Calculated properties

According to r2SCAN, YCuSi (P6$_{3}$/mmc) has a theoretical density of 5.37 g/cm3, a formation energy with respect to competing phases of -69 meV atom⁻¹, a cohesive energy of 4.96 eV atom⁻¹ and a D(E$_{F}$) of 0.41 per eV per atom.
At the r2SCAN level, BaIn$_{2}$PbBi (I$\bar{4}$m2) shows a theoretical density of 7.70 g/cm3, a formation energy with respect to competing phases of 56 meV atom⁻¹, a cohesive energy of 2.84 eV atom⁻¹ and a D(E$_{F}$) of 0.35 per eV per atom.
According to r2SCAN, cesium aluminate (CsAlO$_{2}$) (Fd$\bar{3}$m) has a cell volume per atom of 16.8 Å3/atom. Measurements on it find a volume of 16.60 Å³/atom (diffraction).
At the r2SCAN level, NaAcGeSe$_{4}$ (P2$_{1}$) shows a cell volume per atom of 31.0 Å3/atom.
At the r2SCAN level, CsMgF3 (Pm-3m) shows a clamped-ion permittivity ε$_{∞}$ computed with the r2SCAN functional of 2.37.
At the PBEsol level, SrCaPt (F$\bar{4}$3m) shows a ΔH$_{f}$ of -0.63 eV atom⁻¹.
According to PBEsol, perovskite CaNiH$_{3}$ has an electron-phonon resistivity at 300 K of 2.6 μΩ-cm.
According to HSE06, Cs$_{2}$SrI$_{4}$ (I4/mmm) has a computed energy gap of 4.73 eV.